Calculated properties

rSCAN run on In3Sn in Pm-3m, No. 221 (remark: doubtful) finished: density of electronic states g(E) within roughly 0.2 eV on either side of the Fermi level = 0.421 states/eV per atom
r²SCAN run on MgHf3N4 in Pm-3m (remark: without LO-TO splitting) finished: ω_max(Γ) = 546 1/cm
MACE-MPA-0 (machine-learned potential) run on FeScF6 in R-3, No. 148 (remark: without LO-TO splitting) finished: ω_max(Γ) = 602 1/cm
SOGGA run on Sr2PdPtBi2 in Pc, No. 7 finished: density of electronic states g(E) within roughly 0.4 eV on either side of the Fermi level = 0.441 states/eV per atom
HSE06 run on PbSnTeSe in P21/m, No. 11 finished: computed bandgap energy = 0.54 eV
N12 run on LuIr in P63/mmc, +1.2% uniaxial strain along [0001] finished: volume per atom = 21.3 Å³ per atom [measured: unstrained LuIr (Pm-3m): volume = 18.46 Å³/atom (diffraction)]
HSE06 run on Y2O2Te in I4/mmm, No. 139, at a pressure of 5 GPa finished: volume per atom = 18.1 Å³ per atom
HSE06 run on Li2ZnBr2Cl2 in Cmm2, No. 35 finished: computed bandgap energy = 5.36 eV
r²SCAN run on Li6NO5I in F-43m, No. 216 finished: electron effective mass = 0.88 mₑ
r²SCAN run on Li2CdSnS4 in I-42m, +3% biaxial strain in the (001) plane, other dimensions held finished: mean nearest-neighbor separation = 2.465 Å, shortest bond length from Li to its first coordination sphere = 2.491 Å, largest Li–ligand distance in the first coordination shell = 2.491 Å
r²SCAN run on SrRh2Ge2 in I4/mmm finished: phonon contribution to the basal-plane electrical resistivity at 300 K = 19.86 micro-ohm cm, phonon resistivity ρ_ph parallel to c at T = 300 K = 10.56 micro-ohm cm, electron-phonon coupling parameter = 0.215, mean free path l_e of conduction electrons at 300 K = 14.65 nm
PBEsol run on Sr2PbO4 in P21/m, No. 11, at the lattice parameters of Sr2GeO4 (remark: without LO-TO splitting) finished: ω_max(Γ) = 729 1/cm
r²SCAN run on ordered Hf0.75Ti0.25RhSb in P-43m, No. 215 finished: ΔH_f = -1.02 eV per atom
rev-vdW-DF2 run on Ti2GaP in Cmcm, No. 63, at the lattice parameters of Zr2GaP finished: computed bandgap energy = 0.00 eV
r²SCAN run on Nb5Ta in C2/m finished: density of electronic states g(E) within roughly 0.2 eV on either side of the Fermi level = 1.416 states/eV per atom
PBEsol run on ilmenite-type NiTiO3, under uniaxial strain of -1% in the [0001] direction (remark: not the ground state) finished: volume per atom = 9.7 Å³ per atom [measured: unstrained NiTiO3 (R-3): volume = 10.08 Å³/atom (diffraction)]
PBEsol run on Ti2GaN in R3m, No. 160 finished: volume per atom = 12.7 Å³ per atom
PET-OMat-S (machine-learned potential) run on PtAu in Pm-3m, No. 221 (remark: without LO-TO splitting) finished: ω_max(Γ) = 142 1/cm
PET-MAD-S 1.6 (machine-learned potential) run on ordered Hf0.5Zr0.5TiSi in Cm, No. 8 finished: ΔH_f = -0.74 eV per atom
HSE06 run on YOsGe3 in I4mm, No. 107 finished: lowest zone-center optical phonon frequency (negative if imaginary) = 92.00 1/cm
r²SCAN run on ordered Pb2CdSe2.5Te0.5 in P-3m1, No. 164 finished: volume per atom = 28.1 Å³ per atom
OFR2 run on ordered Mg0.2Zn0.8S0.8Te0.2 in P1, No. 1 finished: computed bandgap energy = 2.14 eV
HSE06 run on RhPd3 in I4/mmm, No. 139 finished: density of electronic states g(E) within roughly 0.2 eV on either side of the Fermi level = 0.533 states/eV per atom, spin polarisation in the vicinity of the Fermi level = -70.36 %, highest spin magnetic moment among all atomic sites = 1.580 Bohr magnetons
r²SCAN run on Ca3SnTe4 in Pm-3m, No. 221 finished: directionally averaged hole effective mass (harmonic mean) = 0.063 mₑ
rSCAN run on Li2GeSe3 in Imm2, No. 44, under biaxial strain of +1% in the (001) plane finished: volume per atom = 23.8 Å³ per atom
PET-MAD-S 1.6 (machine-learned potential) run on Sn2Te5 in C2/m, No. 12 finished: compression modulus = 15 GPa
rVV10 run on PtPbS2Se in C2/m, No. 12, at the lattice parameters of PtGeS2Se (remark: doubtful: a control may not isolate what it is meant to, or may not be quite as described) finished: lowest zone-center optical phonon frequency (negative if imaginary) = 22.08 1/cm
SevenNet-l3i5 (machine-learned potential) run on rock-salt InN in Fm-3m, +3% uniaxial strain along [110], other dimensions held finished: total energy per atom referenced to zero strain = 9.256 meV per atom, σ_uniaxial (tensile > 0) = 7.322 GPa
LDA run on TiNi4Cu in F-43m, No. 216, at the lattice parameters of ScNi4Cu (remark: doubtful) finished: density of electronic states g(E) within roughly 0.2 eV on either side of the Fermi level = 0.640 states/eV per atom
PBEsol run on SrMn2As2 in P-3m1, No. 164, at the lattice parameters of SrMn2P2 (remark: without LO-TO splitting) finished: ω_max(Γ) = 327 1/cm
SevenNet-l3i5 (machine-learned potential) run on Nb5Ir in Cmmm, No. 65 finished: ΔH_f = -0.19 eV per atom
SevenNet-0 (machine-learned potential) run on TaTi3V2Cu2 in Pmm2, No. 25 finished: transverse acoustic velocity v_T in polycrystalline form = 2.190 km/s, elastic Debye temperature θ_D = 299.0 K